Computed values

When Sn15TaTe16 (R3m) is calculated with r2SCAN+rVV10, the V/N is 31 Å³/atom.
We ran r2SCAN+rVV10 on NaCl-type GaTe and found that its V/N is 25 Å³/atom. In experiments on GaTe (C2/m), the volume is 29.94 Å³/atom (diffraction).
We ran r2SCAN+rVV10 on rhombohedral CsHoS2 (R-3m, rhombohedral) and found that its V/N is 28 Å³/atom.
When monoclinic Lu2Si2O7 (C2/m, monoclinic) is calculated with DFT-r2SCAN, the V/N is 13 Å³/atom. In experiments on it, the volume is 12.51 Å³/atom (293 K, diffraction).